Calculations on MnAs (Pnma) with MACE-MPA-0 (machine-learned potential) yield a volume per atom of 14.6 Å³ per atom.
Calculations on a (001)-oriented surface of CsSrBr3 (Pnma) (12.1 Å thick film) with WC yield a VBM depth below vacuum of 6.24 eV.
With PET-OMat-S (machine-learned potential), we obtain for Ta3Nb3As2P4 (Cm) a bulk elastic modulus of 187 GPa.
Calculations on a (001)-cut slab of KO4Cl (thickness ≈ 7 Å, S substituted for the outermost O) with LDA yield a calculated direct gap E_g,dir of 2.194 eV.
With SevenNet-0 (machine-learned potential), we obtain for a neutral Cu interstitial in ordered Si0.5Ge0.5 (P-3m1) (36-atom cell, Si-rich growth conditions) an E_f of 0.76 eV.
Calculations on HfPtSi (Pnma) with GGA-PBEsol yield an a-axis length of 6.540 Å, a length of lattice vector b of 3.873 Å, a c-axis length of 7.504 Å, a density of 14.04 g/cc, an avg. NN distance r_NN of 2.554 Å and a minimum interatomic distance of 2.467 Å. In the lab, it shows a = 6.55, b = 3.881, c = 7.505 Å (quoted from experiment, on the paper's own axes).
Calculations on a (010)-oriented surface of TiSi2 (Immm) (5.1 Å thick film) with MACE-MPA-0 (machine-learned potential) yield a specific surface energy of 1.79 J m⁻².
Calculations on a (110)-oriented surface of chalcopyrite CuAlTe2 (4.3 Å thick film) with PBEsol+D3 (remark: doubtful: it includes the strain energy of another functional's geometry) yield a specific surface energy of 0.52 J m⁻².
Calculations on a neutral vacant O site (next to 3 Al) in In2GaAlO6 (P-6m2) (30 atoms per supercell) with HSE06@PBE yield a calculated largest eigenvalue gap in the neighborhood of the Fermi level of 1.877 eV and a calculated HOMO-LUMO energy gap ΔE_HL of 0.646 eV.
Calculations on GeSe2 (Pa-3) with GGA-PBEsol yield a DOS near E_F (about ±0.4 eV) of 0.227 states/eV per atom.
Calculations on Ge substituting for Ga in CdZnGa4O8 (F-43m) (1 in 8) with GGA-PBEsol yield an a-axis length of 8.542 Å, a mean dopant-site bond length (CN = 6) of 1.954 Å and a volumetric strain based on volume per atom of 1.402 %.
With GGA-PBEsol, we obtain for Zn2PI (P3m1) (remark: without LO-TO splitting) an ω_max(Γ) of 352 cm^-1.
Calculations on a neutral vacant Si site (site 3 of 5) in Co4NiSi10 (C2/m) (45 atoms per supercell) with LDA yield a DOS near E_F (about ±0.4 eV) of 0.331 states/eV per atom.
Calculations on Mg3Cd3Zn6Se8S4 (Cm) with GGA-PBEsol yield a mean S–neighbor distance (4 nearest neighbors) of 2.410 Å and a mean Se–neighbor distance (4 nearest neighbors) of 2.524 Å.
Calculations on a Cd substitutional on Ga in Ga3Nb3N8 (P-6) (site fraction 1/6) with GGA-PBE (remark: doubtful) yield a net spin magnetic moment per cell of 0.000 μB and a maximum local spin moment of 0.000 μB.
Calculations on an atomically thin sheet of 2H-WTe2 (4-layer stack) with HSE06@PBE yield a calculated electronic band gap of 1.30 eV. Measurements on WTe2 (1T' monolayer, Pmn21) find a band gap of 0.06 eV (monolayer, film, ARPES).